According to SevenNet-l3i5 (machine-learned potential), Mn2Zr2CGe2 [I4/mmm] has a minimum optical phonon frequency ω_min at the Γ point (imaginary modes negative) of 78.55 1/cm.
According to r²SCAN, orthorhombic Ca4SeTe3 [Cmmm] has a formation enthalpy of -2.00 eV atom⁻¹.
At the HSE12s+SOC level, monoclinic Hf2NbTe3SSe2 [Cm] shows a calculated E_g of 0.00 eV.
According to rVV10, tetragonal GePb2C2Sn [I-4m2] (remark: doubtful: it includes the strain energy of another functional's geometry) has a formation enthalpy of 0.97 eV atom⁻¹.
According to PBEsol+DMFT, monoclinic NbAlO4 has a maximum dynamically screened moment of a d shell in the paramagnetic state of 0.000 μ_B and a max. d-shell μ_inst of 1.372 μ_B.
At the HSE06@PBE level, orthorhombic GeSiO4 [C2221] shows a calculated minimum direct band gap of 6.318 eV.
According to HSE, monoclinic MgGeAl2In2O8 [Cm] has a calculated E_g of 2.87 eV.
Experimentally, unstrained C6Cl2N2S4 (P21/c) has a volume of 16.90 Å³/atom (293 K, diffraction). At the r2SCAN+D4 level, monoclinic C6Cl2N2S4 [P21/c] (-1.2% biaxial strain in the (001) plane) shows a volume of 16.4 Å3/atom.
At the HSE level, ZnY2GeN4 [I-42m] shows a calculated E_g of 1.90 eV.
According to DFT-LDA, monoclinic C4H6 [C2/m] has a formation enthalpy of 0.09 eV atom⁻¹.
According to HSE, tetragonal AlGaInP3 [I4mm] (on the lattice of InGaAlAs3) has a calculated E_g of 0.00 eV.
At the GGA-PBEsol level, M'-TaErO4 shows a maximum site-projected spin moment of 2.875 μ_B.
At the r²SCAN level, cubic Bi4SnCd3Cu4 [P-43m] shows a formation enthalpy of 0.10 eV atom⁻¹.
At the HISS level, Nb3TiSi2Sn2 [P3m1] shows a volume of 18.5 Å3/atom.
In experiments on ZnGa2Se4 (phase not stated), the band gap is 2.2 eV (298 K, approximate value). According to r2SCAN0, ZnGa2Se4 [Fd-3m] has a calculated E_g of 2.38 eV.
According to r²SCAN, monoclinic SrBaGeAs2 [P21] has a m_e* of 0.52 m₀.